Simulation summary

[PBE+D3(BJ)] 3R-molybdenum(IV) sulfide (space group R3m, #160), atomically thin sheet, 1-layer: cleavage energy Ecl = 0.53 J m⁻²
[PBEsol] AlGa₂N₃ (space group P3m1, #156), V_N× (site 4 of 6), 48-atom simulation cell: mean radial displacement of the defect's first coordination shell (positive outward) = -0.025 angstrom, maximum atomic displacement in the host lattice = 0.088 angstrom
[HSE06] AlIn₃N₄ (space group P3m1, #156): calculated widest gap in the density of states around EF = 1.175 eV, calculated HOMO-LUMO gap = 1.175 eV
[PBEsol] CaMg₃Te₈ (space group R-3, #148): E_form = -0.67 eV/atom
[PBE] Al3In (space group R-3m), neutral In-on-Al antisite, under -1.5% of biaxial strain in the (111) plane, 36-atom cell: electronic DOS in a window of about ±0.4 eV centered on the Fermi energy = 0.442 states/eV per atom
[PBE] HfZrO4 (space group P21), (001) surface, 10.5 Å film (remark: doubtful: it includes the strain energy of another functional's geometry): surface formation energy = 2.48 J m⁻²
[r²SCAN+rVV10] boron nitride (space group F-43m, #216), (110)-oriented surface, slab thickness = 11.5 Å: calculated minimum vertical band gap = 3.575 eV; vs experiment: BN (hexagonal (layered), P63/mmc): smallest direct gap 6.42 eV (film, 300 K, photocurrent excitation spectroscopy)
[PBEsol] ZnSiN2 (space group R-3m), (11-20) surface, 8.5 Å film: EA = 4.00 eV
[r2SCAN] In2Ga3AsN4 (space group P1), Sn substituting for Ga (site 1 of 3), 1 in 9 (remark: doubtful: it includes the strain energy of another functional's geometry): ΔE_sub = 1.90 eV
[RPBE] Al₄As₃P (space group P-43m, #215): compression modulus = 67 GPa
[HSE06@PBE] In2SeS (space group P3m1), sheet, 3 layers (remark: doubtful): EA = 4.65 eV
[LDA] MgO₂Zn (space group P-6m2, #187), (11-20)-oriented surface, slab thickness = 8.8 Å: EA = 3.35 eV